Calculated properties

* rutile IrO2, (001)-plane biaxial strain: -2.4%: MACE-MPA-0 (machine-learned potential) V/N 10.8 Å³/atom [measured: unstrained IrO2 (P42/mnm): volume = 10.68 Å³/atom (diffraction)]
* NaCl-type BaS, under 0.5 GPa: DFT-PBEsol V/N 31.4 Å³/atom [measured: BaS (Fm-3m) at ambient pressure: volume = 32.58 Å³/atom (diffraction)]